Computed values

- In$_{24}$MnAs$_{7}$Te$_{24}$ in P1, #1: r²SCAN+rVV10 V/N 33.3 A^3/atom
- CdZr2Ti2N3 in P63/mmc, no spin: r2SCAN V/N 13.3 A^3/atom
- BaZn$_{2}$B$_{2}$O$_{6}$ in P2$_{1}$2$_{1}$2$_{1}$, #19: HSE06 V/N 12.8 A^3/atom [measured: volume 12.63 Å³/atom (diffraction)]
- calcite-type AlBO$_{3}$: r²SCAN+rVV10 V/N 7.9 A^3/atom [measured: volume 7.91 Å³/atom (diffraction)]